Simulation summary

Formula, Space group, System, Theory, Remark, Result, lab value
CaAl2C2, P-3m1, at 2 GPa, PBEsol, -, lowest optical phonon frequency at Γ (imaginary shown as negative) 208.1 cm^-1; isotropic average of the lattice thermal conductivity tensor at room temperature 29.63 W/mK; phonon thermal conductivity κ_ph in the plane normal to c at room temperature 34.34 W/mK; c-axis lattice thermal conductivity at room temperature 20.20 W/mK; Tr(κ_L)/3 at room temperature with zero isotopic mass variance 30.44 W/mK, -
Mo4WRu3, P4/mmm, -, r2SCAN+rVV10, doubtful: it includes the strain energy of another functional's geometry, formation energy 0.2 eV atom⁻¹, -
B6SbP5, P31m, -, PBEsol, doubtful, total (electronic + ionic) dielectric constant 10, -
Ru3Ni3Ge2Si, P-62m, -, PBEsol, without LO-TO splitting, top zone-centre optical mode 417 cm^-1, -
L12 Co3Pt, -, -, EAM (force field), -, "polycrystalline longitudinal sound velocity 4.522 km s⁻¹; speed of sound (shear waves, polycrystal) 2.049 km s⁻¹; Θ_D (elastic) 301.6 K", -
ordered Mo0.5W0.5O3, P4/n, -, AM05, -, formation energy -2.2 eV atom⁻¹, -
LaCuSi, P-6m2, -, r2SCAN, -, volume 21 A^3/atom, LaCuSi (P63/mmc): volume = 21.41 Å³/atom (diffraction)
SrCuGe2, R-3m, -, MACE-MPA-0 (machine-learned potential), -, "single-crystal elastic constant C44 33.82 GPa; Poisson's ratio (Hill) 0.315; polycrystalline longitudinal sound velocity 3.884 km s⁻¹; speed of sound (shear waves, polycrystal) 2.018 km s⁻¹; Θ_D (elastic) 241.7 K", -
ordered Al0.5Ga0.5N, R3m, biaxially strained by +0.8% in the (0001) plane, LDA, -, "elastic strain energy 1.848 meV atom⁻¹; average in-plane normal stress (+ tensile, − compressive) 3.826 GPa", -
CuC2N3, Cmcm, biaxially strained by +2% in the (010) plane, SevenNet-l3i5+D3(BJ) (machine-learned potential), doubtful: it relaxed to a cell whose proportions differ from the given one's by over 8%, volume 13 A^3/atom, -
CuAl2, Immm, -, EAM (force field), doubtful: it relaxed to a cell whose proportions differ from the given one's by over 8%, volume 15 A^3/atom, CuAl2 (I4/mcm): volume = 14.96 Å³/atom (diffraction)
ordered Hf0.75Ti0.25RhBi, P-43m, -, r2SCAN, -, formation energy -0.7 eV atom⁻¹, -
Ra2Be4As3P, Amm2, -, PBEsol, -, bulk elastic modulus 65 GPa, -
ScGe2TaO8, I-4, -, HSE06, doubtful: it includes the strain energy of another functional's geometry, formation energy -2.5 eV atom⁻¹, -
Zr2NbTe2, I4/mmm, -, r2SCAN+D3(BJ), -, lowest optical phonon frequency at Γ (imaginary shown as negative) 55.61 cm^-1, -
Au3Ag2, C2/m, +2.4% biaxial strain in the (001) plane, SevenNet-l3i5 (machine-learned potential), -, "elastic strain energy 4.670 meV atom⁻¹; average in-plane normal stress (+ tensile, − compressive) 1.690 GPa", -